Simulation summary

At the HSE06 level, Ba$_5$Sr$_4$ in I4/mmm, No. 139 (remark: doubtful: it includes the strain energy of another functional's geometry) shows a formation enthalpy of 0.01 eV/atom.
According to vdW-DF2, a neutral vacant Cr site (VCr) in a sheet of Cu$_2$CrS$_4$ (cell size N$_{atoms}$ = 28) has an ionization energy of 5.87 eV.
According to HSE06, a RuIr$_5$(1 1 0) slab in P4/mmm, No. 123 (thickness t = 7.6 Å) has a calculated electronic band gap of 0.00 eV.
According to r2SCAN+SOC, Pt on the Ir site (PtIr) (site 1 of 3) in Sr$_2$MgIr$_4$Sb$_3$ in C222, No. 21 (on 1 of 12 sublattice sites) (remark: doubtful: it includes the strain energy of another functional's geometry) has a substitution energy E$_{sub}$ of -0.32 eV.
At the r2SCAN level, LaAu$_2$AgAl$_2$ in P$\bar{3}$m1, No. 164 shows a density of states within about 0.2 eV of the Fermi energy of 0.465 states/eV per atom.
At the PBEsol level, Hf$_3$GeCN in P$\bar{3}$m1, No. 164 shows a second-order elastic constant C$_{33}$ of 315.1 GPa, a second-order elastic constant C$_{44}$ of 139.7 GPa and a ν (Hill average) of 0.249.
At the B1WC level, the neutral O self-interstitial (O$_\text{i}$) in MgZnGa$_4$O$_8$ in R3m, No. 160 (cell size N$_{atoms}$ = 28) shows a calculated largest gap near E$_F$ of 3.533 eV and a calculated HOMO-LUMO gap of 3.533 eV. Experiment gives undoped MgZnGa4O8 (alloy, Fd-3m) a band gap of 4.75 eV (optical absorption).
At the HSE06 level, Sc$_3$Zn$_4$SnSi in P$\bar{6}$, No. 174 shows a density of states within about 0.4 eV of the Fermi energy of 0.304 states/eV per atom, a VRH shear modulus G of 64.45 GPa, a polycrystalline Young's modulus (Hill) of 155.6 GPa, a highest zone-center phonon frequency of the computed cell of 320.2 cm⁻¹, an enthalpy of mixing ΔH$_{mix}$ from the P$\bar{6}$2m end members Sc$_3$Zn$_4$Si$_2$ and Sc$_3$Zn$_4$Sn$_2$ of 4.698 meV per atom and a ν (Hill average) of 0.207.
According to PET-MAD-S 1.6 (machine-learned potential), Zn on the In site (ZnIn) (site 2 of 2) in Sc$_{12}$ZrIn$_3$ in P4/mmm, No. 123 (on 1 of 6 sublattice sites) has a substitution energy E$_{sub}$ of 0.99 eV.
At the r2SCAN+rVV10 level, a sheet of ScSbSeTe$_2$ shows an ionization energy of 5.46 eV.
According to r2SCAN, a Pd$_8$Cu$_3$(0 0 1) slab in C2/m, No. 12 (thickness t = 9.4 Å) has an E$_{vac}$ − E$_F$ of 4.56 eV.
At the HSE06 level, an indium tantalate(0 0 1) slab in C2/m, No. 12 (thickness t = 19.9 Å) shows an ionization energy of 9.29 eV.
According to HSE06, the (100) surface of Mg2Cd3S3Se2 in Imm2 (6.2 Å film) has a calculated electronic band gap of 2.65 eV.
At the r2SCAN level, a Ca$_2$Pt$_2$GaSn$_3$(0 1 0) slab in Cm, No. 8 (thickness t = 4.4 Å) (remark: doubtful) shows a density of states within about 0.2 eV of the Fermi energy of 0.298 states/eV per atom.
According to r2SCAN+SOC, a LaPtAuSi$_2$(1 0 0) slab in P4/nmm, No. 129 (thickness t = 8.6 Å) has a density of states within about 0.2 eV of the Fermi energy of 0.534 states/eV per atom.
According to PBEsol, the (100) surface of MnPd2Ga in I4/mmm (7.9 Å film) has a density of states within about 0.2 eV of the Fermi energy of 0.555 states/eV per atom and a largest single-site spin moment (m$_{max}$) of 4.199 μ_B.
According to PBEsol, a NaO$_4$I(0 0 1) slab in C2/c, No. 15 (thickness t = 5.9 Å) has a surface energy of 0.19 J m⁻².
At the r2SCAN+SOC level, a BaLa$_3$(10$\bar{1}$0) slab in R$\bar{3}$m, No. 166 (thickness t = 10.8 Å) shows a density of states within about 0.2 eV of the Fermi energy of 1.677 states/eV per atom.
According to HISS, SmCuSb2 in P4/nmm has a magnetization M of 1.46 Bohr magnetons per atom.
At the PBEsol level, TaNb2O6 in P42/mnm shows an incompressibility of 246 GPa.
At the MS-B86bl level, VSe$_5$ in Cmcm, No. 63 shows a spin polarization near E$_F$ of 43.32 % and a largest single-site spin moment (m$_{max}$) of 1.262 μ_B.
At the HISS level, N on the O site (NO) (next to 1 Ti and 2 W) in HfWTi$_2$O$_8$ in P$\bar{4}$m2, No. 115 (N doping level: 12.5%) shows a density of states within about 0.4 eV of the Fermi energy of 0.140 states/eV per atom.
According to HSE06+D3, ScTeI in Pmmn, No. 59 has a calculated electronic band gap of 1.49 eV.
According to r2SCAN+SOC, the (110) surface of Hf2Pd3Ag in P4mm (4.8 Å film) has an E$_{vac}$ − E$_F$ of 4.13 eV.
At the r2SCAN level, a neutral Ba vacancy in Ba2MgCu2 in P4/mbm (40-atom cell, from the pure elements) shows an E$_f$ of 1.51 eV.
At the PBEsol level, a neutral Se-on-Te antisite (SeTe) (site 4 of 6) in a sheet of Bi$_5$SbSe$_3$Te$_6$ (30 atoms per supercell, pure elements as reference) shows an E$_f$ of -0.18 eV.
At the MACE-MPA-0 (machine-learned potential) level, Ir3Co4 in R3m (remark: without LO-TO splitting) shows a top zone-centre optical mode of 229 cm⁻¹.
According to WC, Mn on the Mg site (MnMg) (7-fold site) in Ba$_2$Mg$_6$Sn$_3$ in P31m, No. 157 (on 1 of 18 sublattice sites) has a density of states within about 0.4 eV of the Fermi energy of 0.371 states/eV per atom, a spin polarization near E$_F$ of -2.59 %, a total spin magnetic moment of the cell of 4.012 μ_B and a largest single-site spin moment (m$_{max}$) of 4.376 μ_B.
At the LDA level, a molybdenum dioxide(1 1 1) slab in Fm$\bar{3}$m, No. 225 (thickness t = 8.5 Å) shows a magnetization M of 0.63 Bohr magnetons per atom.
According to GAM, a neutral Si-on-Ge antisite (next to 4 Ge) in Ge3Si in Cmcm (32-atom cell, Ge-rich) (remark: doubtful: it includes the strain energy of another functional's geometry) has an E$_f$ of -0.35 eV.
According to r2SCAN+SOC, a CaPt$_2$AlSi(1 0 0) slab in P4/nmm, No. 129 (thickness t = 12.4 Å) has an E$_{vac}$ − E$_F$ of 3.96 eV.
According to r2SCAN, a Ni$_4$S(0 0 1) slab in P$\bar{4}$2$_1$c, No. 114 (thickness t = 7.5 Å) has a surface energy of 1.98 J m⁻².